r2SCAN+rVV10 predicts that MgYPd<sub>5</sub>P<sub>2</sub> [P4/mmm] has a mean density of states in a window of roughly ±0.4 eV centred on E<sub>F</sub> of 0.246 states/eV per atom.
HSEsol predicts that TiTa<sub>2</sub>Ru<sub>4</sub>Al [P4/mmm] has a mean density of states in a window of roughly ±0.2 eV centred on E<sub>F</sub> of 0.315 states/eV per atom.
r²SCAN gives the (100) surface of NbSiSb [P4/nmm] (3.6 Å film) an E<sub>surf</sub> of 1.64 J m-2.
DSH predicts that NaAg3S2 [Fd-3m] has a calculated maximum gap around the Fermi energy of 2.273 eV and a calculated E<sub>LUMO</sub> − E<sub>HOMO</sub> of 2.273 eV.
PET-MAD-S 1.6 (machine-learned potential) predicts that As substituting for Ge (4-fold site) in YPt2Ge2 [Cmme] (1 in 12) has a substitutional energy of 0.20 eV.
PET-MAD-S 1.6 (machine-learned potential) predicts that the neutral point defect V<sub>B</sub> in PtPdAgB [R3m] (28-atom cell, from the pure elements) has an energy of formation of 0.20 eV.
PBEsol gives La<sub>2</sub>CuZnSi<sub>2</sub> [P-6m2] a V/N of 21.3 Å³ per atom.
LDA predicts that YInSnBr<sub>6</sub>(11-20) [P312] (11.1 Å film) (remark: doubtful: it includes the strain energy of another functional's geometry) has an E<sub>surf</sub> of 0.31 J m-2.
MACE-MPA-0 (machine-learned potential) predicts that YCo<sub>2</sub>Ge<sub>2</sub> [P4/nmm] has an enthalpy of formation of -0.58 eV atom⁻¹.
LDA gives the (110) surface of Zr4N [Cmce] (5.6 Å film) (remark: doubtful: it includes the strain energy of another functional's geometry) an E<sub>surf</sub> of 2.35 J m-2.
r2SCAN+SOC gives the neutral point defect Xe<sub>i</sub> in Sr<sub>2</sub>IrCu<sub>3</sub>Ga<sub>4</sub> [P-4m2] (30-atom cell) a mean density of states in a window of roughly ±0.4 eV centred on E<sub>F</sub> of 0.409 states/eV per atom.
HSE06 gives Au<sub>9</sub>Sn(010) [C2/m] (4.2 Å film) a WF of 4.91 eV.
PBEsol predicts that Bi substituting for Ca in CaGe2O5 [Pbam] (1 in 4) has a substitutional energy of 6.21 eV.
PBEsol predicts that Pd<sub>8</sub>Si<sub>2</sub>S(110) [C2/m] (11.5 Å film) has a mean density of states in a window of roughly ±0.2 eV centred on E<sub>F</sub> of 0.494 states/eV per atom.
HSE06 predicts that Ba<sub>2</sub>PtSi(010) [Amm2] (7.5 Å film) has a WF of 3.02 eV.
r²SCAN gives a (100) film of Ni3Ge (about 9 Å thick) a WF of 4.78 eV.
HSE06 gives TaMoAs<sub>2</sub>(10-10) [P-3m1] (11.5 Å film) a mean density of states in a window of roughly ±0.2 eV centred on E<sub>F</sub> of 0.384 states/eV per atom.
r²SCAN gives the point defect Bi<sub>Se</sub> (site 5 of 7) in Hf<sub>2</sub>Ta<sub>2</sub>Se<sub>7</sub>Te [Pm] (1 in 14) (remark: doubtful: it includes the strain energy of another functional's geometry) a substitutional energy of 2.51 eV.
GFN1-xTB (tight binding) gives Sn7Si [P-4m2] a V/N of 32.5 Å³ per atom.
As measured, undoped AgAlS2 (I-42d) has a band gap of 3.13 eV (single crystal, room-temperature gap). HSE06 predicts that the point defect O<sub>S</sub> in chalcopyrite AgAlS<sub>2</sub> (1 in 16) has a calculated maximum gap around the Fermi energy of 2.986 eV and a calculated E<sub>LUMO</sub> − E<sub>HOMO</sub> of 2.986 eV.
PET-OMAD-S (machine-learned potential) predicts that Ni4Au2Si7 [C2/m] has a V/N of 13.7 Å³ per atom.
r²SCAN gives Sr<sub>2</sub>Si<sub>2</sub>S<sub>5</sub>O [I4/mmm] a theoretical density of 3.678 g/cc, an average nearest-neighbor distance ⟨d<sub>NN</sub>⟩ of 2.334 Å, a lattice parameter a of 6.769 Å, a cell length c of 8.035 Å, a mean O–neighbor distance (2 nearest neighbors) of 1.712 Å and a mean S–neighbor distance (2 nearest neighbors) of 2.390 Å.
Experiment gives PtAl (P213) a = 4.866 Å (FeSi type) and a density of 12.8 g/cm³ (X-ray). r²SCAN gives FeSi-type PtAl a lattice parameter a of 4.878 Å, a theoretical density of 12.71 g/cc, an average nearest-neighbor distance ⟨d<sub>NN</sub>⟩ of 2.604 Å and a shortest interatomic distance d<sub>min</sub> of 2.604 Å.
r2SCAN+D3(BJ)-ATM gives Cu<sub>6</sub>Al(11-20) [R-3m] (6.5 Å film) (remark: doubtful) a mean density of states in a window of roughly ±0.2 eV centred on E<sub>F</sub> of 0.191 states/eV per atom.
PBEsol predicts that ZrTi<sub>5</sub>C<sub>6</sub>(010) [C2/m] (9.3 Å film) has a WF of 3.92 eV.
PET-OMat-S (machine-learned potential) predicts that a neutral cerium-on-cobalt antisite in CeCoSi [P4/nmm, No. 129] (24-atom cell, from the pure elements) has an energy of formation of 2.94 eV.
r²SCAN predicts that the neutral point defect V<sub>Sc</sub> in Sc<sub>2</sub>PdCu [P4/mmm] (32-atom cell) has an average displacement of first-nearest-neighbor atoms away from the defect site of 0.148 Å and a displacement d<sub>max</sub> of the most displaced host atom of 0.177 Å.
PBEsol predicts that La<sub>2</sub>MnIr<sub>3</sub>Si<sub>4</sub> [P-4m2] has a mean density of states in a window of roughly ±0.4 eV centred on E<sub>F</sub> of 0.693 states/eV per atom, a spin polarization near the Fermi level of -14.33 % and a maximum site-projected spin moment of 2.243 μ_B.
HSE06 gives Mg3La2Zn3 [R3m] a mean density of states in a window of roughly ±0.4 eV centred on E<sub>F</sub> of 0.352 states/eV per atom.
MN12-SX predicts that Ge<sub>3</sub>Si<sub>7</sub>C<sub>2</sub> [Cm] has a mean density of states in a window of roughly ±0.4 eV centred on E<sub>F</sub> of 0.020 states/eV per atom.
PET-MAD-S 1.6 (machine-learned potential) gives a neutral Ta vacancy (site 1 of 2) in Zr2Ta3C5 [I4/mmm] (50-atom cell, from the pure elements) an energy of formation of 5.06 eV.
PET-OMat-S (machine-learned potential) predicts that the neutral point defect C<sub>i</sub> in Ag<sub>2</sub>In [Pnma] (24-atom cell, Ag-rich) has an energy of formation of 3.49 eV.